Simulation summary

| formula | symmetry | system | experimental value | theory | remark | result |
|---|---|---|---|---|---|---|
| ZnSe | R-3m | - | ZnSe (F-43m): formation enthalpy = -163 kJ/mol (298 K) | MACE-MPA-0 (machine-learned potential) | doubtful: it includes the strain energy of another functional's geometry | formation enthalpy -0.6 eV/atom |
| Zn₂AuAl intermetallic | P4/mmm | on the lattice of Ag2AuAl | - | r2SCAN | - | electronic density of states near the Fermi level (within about 0.2 eV) 0.306 states/eV per atom |
| GeSnC | P-3m1 | - | - | rev-vdW-DF2 | - | electronic density of states near the Fermi level (within about 0.2 eV) 0.146 states/eV per atom |
| CS2 | Cmce | at 0.5 GPa | - | rVV10 | - | average volume per atom 24 Å3/atom |
| MgScAu₄Zn₂ intermetallic | R-3m | R-3m order with 100% unlike pairs | - | MACE-MPA-0 (machine-learned potential) | - | average volume per atom 17 Å3/atom |
| barium strontium mercury germanide (BaSrHgGe) | F-43m | on the lattice of BaSrHgSn | - | sX-LDA | doubtful: the gap is so narrow that the bands may be crossed or inverted | calculated band gap 0.1 eV |
| Sc₆TeSe | Amm2 | - | - | AM05 | - | calculated band gap 0.0 eV |
| Cu2CdSnS4 | Fmm2 | - | Cu2CdSnS4 (tetragonal, I-42m): band gap = 1.4 eV | GW (G₀W₀@r2SCAN) | - | calculated band gap 0.4 eV |
| ZrHf₄S₆Se₄ | P3m1 | at 2 GPa | - | rev-vdW-DF2 | - | hole effective mass (harmonic mean over directions) 0.301 m_e |
| CO₂ (carbon dioxide) | Pbcn | at 3 GPa | CO2 (alpha-CO2 (cubic), Pa-3): highest zone-centre phonon = 2344 cm⁻¹ (film, 65 K, infrared transmission spectroscopy) | LDA | without LO-TO splitting | highest Γ-point phonon frequency 2434 cm^-1 |
| vanadium palladium gold sulfide (V₂PdAuS₄) | P-3m1 | - | - | r2SCAN | - | electronic density of states near the Fermi level (within about 0.4 eV) 0.408 states/eV per atom |
| CoS (cobaltous sulfide) | P4₂/mmc | - | CoS (P63/mmc): volume = 12.66 Å³/atom (diffraction) | r2SCAN | - | average volume per atom 15 Å3/atom |
| Y₂Ru₃Cu intermetallic | R-3m | +3.6% biaxial strain in the (0001) plane | - | PET-MAD-S 1.6 (machine-learned potential) | - | average volume per atom 18 Å3/atom |
| zirconium palladium silicide (ZrPdSi) | Pnma | - | - | r2SCAN | - | longest center-to-vertex distance in the Si coordination polyhedron 2.835 Å |
| francium potassium gallium chloride (Fr₂KGaCl₆) | Fm-3m | - | - | r2SCAN | - | average volume per atom 31 Å3/atom |
| cubic indium mononitride | - | +2.25% shear strain between [110] and [001] | - | PBEsol+D3(BJ) | - | strain energy per atom 1.679 meV atom⁻¹; shear stress σs 1.611 GPa |